{"formula": "tetragonal aluminium phosphide", "sg": "I-4m2", "case": "substitutional Pb on the Al site (PbAl), under -2% of biaxial strain in the (001) plane, 1 in 16", "xc": "DFT-r2SCAN", "highest spin moment of any atom [μB]": 0.073}
{"formula": "211 MAX phase Zr2AlC", "xc": "DFT-r2SCAN", "average volume per atom [Å³/atom]": 17.4}
{"formula": "zirconium nitride chloride", "case": "isolated sheet", "xc": "HSE06@PBE", "electron affinity [eV]": 3.96}
{"formula": "rhombohedral Hf2Ta3C5", "sg": "R-3m", "xc": "DFT-r2SCAN", "electronic density of states near the Fermi level (within about 0.4 eV) [states/eV per atom]": 0.251}
{"formula": "(0 1 0)-oriented orthorhombic TiPtSi2 surface", "sg": "Pmc21", "case": "9.4 Å film", "xc": "DFT-r2SCAN", "remark": "doubtful: it includes the strain energy of another functional's geometry", "surface energy σ [J/m2]": 1.37}
{"formula": "PbTl2GeTe2", "sg": "R3m", "case": "sheet, 2 layers", "xc": "DFT (LDA)", "electronic density of states near the Fermi level (within about 0.2 eV) [states/eV per atom]": 0.085}
{"formula": "(0 1 0)-oriented orthorhombic RbRu2Ge2 surface", "sg": "Fddd", "case": "8.0 Å film", "xc": "MACE-MPA-0 (machine-learned potential)", "surface energy σ [J/m2]": 1.05}
{"formula": "corundum-type indium sulphide", "xc": "MACE-MPA-0 (machine-learned potential)", "average volume per atom [Å³/atom]": 22.6, "experiment": "volume = 21.83 Å³/atom (diffraction)"}
{"formula": "tetragonal Li2FeNiO4", "sg": "I-4m2", "xc": "DFT-PBEsol", "unit-cell edge length a [angstrom]": 4.006, "lattice parameter c [angstrom]": 8.122}
{"formula": "monoclinic CdAlGaS4", "sg": "C2", "xc": "DFT-PBEsol", "electron effective mass [mₑ]": 0.23}
{"formula": "aluminum arsenide", "case": "thin film exposing the (110) face, about 14 Å thick, with P for the outermost As", "xc": "PBE+D3(BJ)", "calculated energy band gap [eV]": 0.85}
{"formula": "beta-silicon nitride", "case": "neutral missing N atom (VN) (site 1 of 2), 28-atom cell", "xc": "RPBE", "net spin magnetisation per cell [μB]": 1, "highest spin moment of any atom [μB]": 0.213}
{"formula": "tetragonal lead titanium oxide", "sg": "P4mm", "xc": "HSEsol", "calculated max. energy gap near EF [eV]": 2.848, "calculated energy separation between the highest filled and lowest empty states [eV]": 2.848}
{"formula": "rhombohedral chromium(III) bromide", "sg": "R-3", "case": "isolated sheet, 1 layer", "xc": "rev-vdW-DF2", "nearest-neighbor distance averaged over all atoms [angstrom]": 2.502, "thickness d from the bottommost to the topmost atom [angstrom]": 2.871, "unit-cell edge length a [angstrom]": 6.325}
{"formula": "LaYGeI2", "sg": "R3m", "xc": "revPBE", "calculated Eg (direct) [eV]": 0.429}
{"formula": "B4 magnesia", "xc": "SevenNet-0+D3(BJ) (machine-learned potential)", "average volume per atom [Å³/atom]": 11.9, "experiment": "MgO (Fm-3m): volume = 9.28 Å³/atom (77 K, diffraction)"}